DFT results

Task: estimate the r2SCAN result for orthorhombic MgSr₅Ba₃ (Imm2) (+1.5% biaxial strain in the (010) plane).
Answer: volume 54.6 Å³ per atom

Task: estimate the HSE06 result for monoclinic Al₅NiRu₄ (C2/m) (+3% uniaxial strain along [010]).
Answer: volume 13.1 Å³ per atom

Task: estimate the PET-OMAD-S (machine-learned potential) result for SrMgSn2Se4 (Cmmm).
Answer: volume 25.6 Å³ per atom

Task: estimate the PET-OMat-S (machine-learned potential) result for CrRh (Pmma).
Answer: volume 12.8 Å³ per atom

Q: What does PBEsol give for WMo2CrC4 (Pmm2) (Pmm2 order with 22% unlike pairs)?
A: The volume is 9.7 Å³ per atom.

Task: estimate the rVV10 result for triclinic C₁₄H₁₂CoN₂O₁₀ (P1̄) (at 2 GPa).
Answer: volume 8.6 Å³ per atom
In the lab, C14H12CoN2O10 (P-1) at ambient pressure shows a volume of 9.77 Å³/atom (293 K, diffraction).

Q: What does PET-MAD-S 1.6 (machine-learned potential) give for tetragonal Al₈Hg (I4/mmm)?
A: The volume is 16.7 Å³ per atom.

Q: What does PBEsol give for orthorhombic Pb₆Pd₂Ni₂Ca (Amm2)?
A: The volume is 22.2 Å³ per atom.